nitrogen in P6_3/mmc
functional: HSE06+D3
ρ_calc: 1.075 g/cm³
mean distance to the closest neighbouring atom: 1.102 Å
unit cell dimension a: 3.669 Å
minimum nearest-neighbour distance for N: 1.102 Å
measured: density 0.995 g/cm³ (β, hcp, 39 K, X-ray diffraction), a = 4.04, c = 6.6 Å (β, hexagonal, 39 K)

Pb3S3Se2Zn2 in R-3m
functional: PET-OMat-S (machine-learned potential)
remark: without LO-TO splitting
highest-frequency Γ mode without LO–TO splitting: 248 cm^-1

Mo3Ta2V2 in C2/m
functional: HSE06
DOS within ~0.2 eV of E_F: 0.511 states/eV per atom

zirconium disulfide in Fd-3m
functional: HSE06
remark: doubtful: it includes the strain energy of another functional's geometry
formation energy from the elements: -1.7 eV atom⁻¹
measured: ZrS2 (P-3m1): formation enthalpy -135.3 kcal/mol (298 K)

Co2NiSn in P4/mmm
functional: PBEsol+DMFT
largest lasting magnetic moment of any d shell in the paramagnetic regime: 0.987 Bohr magnetons
largest instantaneous d-shell magnetic moment: 1.621 Bohr magnetons
QP mass enhancement: 2.757

AlCu5Mn in P4/mmm
functional: SevenNet-l3i5 (machine-learned potential)
remark: not the ground state
V/N: 13 Å3/atom

Pt8Zr in I4/mmm
functional: SOGGA
V/N: 15 Å3/atom

ordered FeCl0.5I2.5 in Amm2
functional: optPBE-vdW
DOS within ~0.2 eV of E_F: 0.802 states/eV per atom
spin polarisation of the electronic states near the Fermi level: 46.83 %
largest atomic spin magnetic moment: 3.313 Bohr magnetons

CaZn2O3 in Immm
functional: PBEsol
m_e*: 0.28 m_0

ZrNbGaC in P-3m1, P3m1 order with 0% unlike pairs
functional: PBEsol
DOS within ~0.4 eV of E_F: 0.359 states/eV per atom
relative energy taking the P-6m2 atomic ordering with 33% unlike-species pairs as zero: 17.55 meV/atom

manganese(III) oxide in R-3c
functional: r2SCAN
remark: doubtful: this method may have relaxed the cell to another structure than the given one
largest atomic spin magnetic moment: 4.331 Bohr magnetons
measured: Mn2O3 (Pbca): ordered moment 3.1 μB (for Mn, 2 K, neutron powder diffraction)

Sr3As2O4Te2 in R-3m
functional: rVV10
directionally averaged hole effective mass (harmonic mean): 0.296 m_0